DFT results

| formula | symmetry | system | measured | functional | remark | result |
|---|---|---|---|---|---|---|
| HfC (hafnium monocarbide) | - | thin film exposing the (001) face, about 12 Å thick, with tungsten in place of the outermost hafnium | - | PBEsol | - | density of states within about 0.2 eV of the Fermi level 0.535 states/eV per atom |
| tetragonal TlGaTe₂ (thallium gallium telluride) | I4/mcm | - | band gap = 0.84 eV (thermal gap from electrical transport) | HSE06@PBE | - | calculated band gap 0.55 eV |
| NiAlO3 | R-3 | - | - | PBE | - | calculated band gap 0.00 eV |
| TiNiSi4 | R-3m | (11-20) surface, 5.5 Å film | - | PBEsol | - | surface energy 1.70 J/m2 |
| orthorhombic CoCuGaAs(010) surface | Pmn2₁ | film thickness 5.8 Å | - | PBE | - | surface energy 1.45 J/m2 |
| trigonal MgHg₂S₃(112̄0) surface | P3m1 | film thickness 4.1 Å | - | PBEsol | - | surface energy 0.29 J/m2 |
| Ru4Co2Cu2Al7 | Cm | - | - | SevenNet-l3i5 (machine-learned potential) | - | energy of formation -0.40 eV/atom |
| zinc-blende mercuric selenide(110) surface | - | film thickness 6.6 Å | - | PBE | - | electron affinity 4.68 eV |
| ilmenite-type NaNbO3 | R-3 | - | NaNbO3 (Pbcm): band gap = 3.4 eV (photoconductivity) | PBE | - | calculated widest gap near the Fermi level 4.161 eV; calculated gap between filled and empty levels 4.161 eV |
| orthorhombic ordered WS₁.₅Se₀.₅ | Pmc2₁ | two-dimensional crystal, 1L nanosheet | - | PBE+D3(BJ) | doubtful | ionization energy 5.72 eV |
| tetragonal AlCu | P4/mmm | neutral Cu vacancy defect (VCu), 32-atom cell, Al-rich growth conditions | - | PBE+D3 | doubtful: it includes the strain energy of another functional's geometry | defect formation energy 0.05 eV |
| tetragonal PtNiAl₂(100) surface | I4/mmm | film thickness 4.1 Å | - | r2SCAN | - | surface energy 1.60 J/m2 |
| monoclinic ordered In₀.₇₅Ga₀.₂₅Te₀.₅Se₀.₂₅S₀.₂₅ | Cm | - | - | rev-vdW-DF2 | - | energy of mixing from In4Te2SeS and Ga4Te2SeS in the Cm structure -0.809 meV/atom |
| InAs (indium(III) arsenide) | - | thin film exposing the (110) face, slab thickness of about 13 Å | - | PBE0@PBE | - | ionization energy 5.54 eV |
| monoclinic BiSbTe₃ | P2/m | two-dimensional crystal, 1L nanosheet | - | r2SCAN+D4 | doubtful: it includes the strain energy of another functional's geometry | energy of formation -0.15 eV/atom |
| Ba2ZrSnO6 | P4/mmm | neutral O vacancy (next to 2 Zr), 30-atom cell, from the pure elements | - | PBEsol | - | defect formation energy 6.52 eV |
| tetragonal Ba₂TiRuO₆ | P4/mmm | - | - | PBE | doubtful | net moment 0.07 μB/atom |
| HfGa2-type TiAl₂ | - | Hf-on-Ti substitution (HfTi), sublattice concentration 1/8 | - | TPSS | - | density of states within about 0.4 eV of the Fermi level 0.432 states/eV per atom |
| orthorhombic tin(II) selenide | Pnma | two-dimensional crystal, thickness of 4 layers | SnSe (orthorhombic (GeS-type, Pnma)): ionisation energy = 4.92 eV ((100) face, XPS secondary cut-off) | LDA | - | ionization energy 4.60 eV |
| orthorhombic Bi2Se3 | Pnma | (001) surface, 17.1 Å film | bulk Bi2Se3 (tetradymite, R-3m): band gap = 0.27 eV (298 K) | vdW-DF2 | - | calculated band gap 1.00 eV |
| orthorhombic Ti₂ZnSn(110) surface | Pmmm | film thickness 9.5 Å | - | PBE | - | work function 3.89 eV |
| monoclinic Mg₂ZnO₃ | C2/m | - | - | PBE | - | energy of formation -2.26 eV/atom |
| monoclinic ordered Al₀.₈Ga₀.₂As₀.₂Sb₀.₈ | Cm | - | - | r2SCAN | - | energy of formation -0.29 eV/atom |
| monoclinic BiSbSeTe₂ | P2/m | - | - | PBE+D3 | doubtful: the gap is so narrow that the bands may be crossed or inverted | calculated smallest direct gap 0.111 eV |
| monoclinic In₃Ga₂AlP₆(100) surface | C2 | film thickness 6.0 Å | - | PBEsol | - | electron affinity 4.79 eV |
| tetragonal Mg₃SeTe₂ | I4̄m2 | neutral Mg vacancy defect (VMg) (next to 4 Te), 30-atom supercell | - | r2SCAN | - | calculated widest gap near the Fermi level 2.145 eV; calculated gap between filled and empty levels 0.376 eV |
| ordered Sb₂Se₀.₅Te₂.₅ | - | Sn-on-Sb substitution (SnSb) (next to 2 Se and 4 Te) in a sheet, sublattice concentration 1/8 | - | PBE | - | work function 4.92 eV |
| fcc Ir | Fm-3m | neutral C interstitial, 27-atom cell, from the pure elements | - | PBEsol | - | defect formation energy 2.67 eV |
| orthorhombic PtSn₄(001) surface | Ccce | film thickness 6.4 Å | PtSn4 (orthorhombic PtSn4, Ccce): work function = 4.7 eV (film, (010) face, photoemission secondary electron cut-off) | PBE | - | work function 4.18 eV |
| tetragonal NaAlSi(100) surface | P4/nmm | film thickness 6.1 Å | - | AM05 | doubtful: it includes the strain energy of another functional's geometry | surface energy 0.77 J/m2 |
| monoclinic TiSnSe₂Te₂ | Pm | two-dimensional crystal, thickness of 2 layers | - | rev-vdW-DF2 | doubtful | work function 5.41 eV |
| CsPbI3 | P4/mbm | - | CsPbI3 (Pnma): volume = 47.46 Å³/atom (295 K, diffraction) | PBE | - | volume 50.8 Å³/atom |